First-principles data

Q: What does PBEsol give for Ga2InAsSb2 (I-4m2, #119) (remark: without LO-TO splitting)?
A: The highest phonon wavenumber at q = 0 (without LO–TO splitting) is 229 cm⁻¹.

Q: What does r²SCAN give for chalcopyrite ZnGeAs2 (+1.5% uniaxial strain along [001]) (remark: without LO-TO splitting)?
A: The highest phonon wavenumber at q = 0 (without LO–TO splitting) is 273 cm⁻¹.
When unstrained ZnGeAs2 (I-42d) is measured, the highest zone-centre phonon is 276 cm⁻¹ (room-temperature micro-Raman).

Q: What does MACE-MPA-0 (machine-learned potential) give for TaVGe2 (R-3m, #166) (remark: without LO-TO splitting)?
A: The highest phonon wavenumber at q = 0 (without LO–TO splitting) is 248 cm⁻¹.

Q: What does PET-OMat-S (machine-learned potential) give for GeSiN2O (Cm) (-1.5% biaxial strain in the (001) plane) (remark: without LO-TO splitting)?
A: The highest phonon wavenumber at q = 0 (without LO–TO splitting) is 966 cm⁻¹.